Simulation summary

When orthorhombic NiGa$_3$ (Pnma) is calculated with r2SCAN, the CIE 1976 lightness is 83, the redness (a*) is 0.00, the color parameter b* is 3 and the chroma in the CIE L*a*b* colour space is 3.
When Ti8C3As2N3 (P-3m1) is calculated with r2SCAN, the C11 is 378 GPa, the C12 is 137 GPa, the C13 is 148 GPa, the C33 is 401 GPa, the C44 is 175 GPa and the C14 is -0.3 GPa.
When orthorhombic YSc$_2$IO$_8$ (Cmmm) is calculated with r2SCAN, the b-axis hole effective mass is 0.41 mₑ, the hole effective mass along [001] is 5.2 mₑ and the hole effective mass along a is 26 mₑ.
When orthorhombic AsCl$_5$ (Pmmn) is calculated with r²SCAN with spin–orbit coupling, the SOC-corrected r2SCAN band gap is 1.57 eV.
We ran r²SCAN+U on tetragonal Bi$_2$NiO$_6$ (P4$_2$/mnm) and found that its m$_h$ (∥ ab) is 12 mₑ and its hole effective mass along [001] is 5.1 mₑ.
When trigonal Ti$_4$In$_2$BN (P-3m1) is calculated with r2SCAN, the density of states at the Fermi energy is 0.53 per eV per atom.
When Cu2AsS3 (Cmc21) is calculated with r2SCAN, the real part ε$_1$ of the complex permittivity for 633 nm light is 5.2 and the ε$_2$ at 633 nm is 1.4.
Experiment gives Li2NiW2O8 (P-1) an ordered moment of 1.8 μB (triclinic, for Ni, 1.5 K, neutron powder diffraction). We ran HSE06 on triclinic Li$_2$NiW$_2$O$_8$ (P-1) and found that its magnitude of the largest Ni magnetic moment within atomic spheres is 1.72 μB.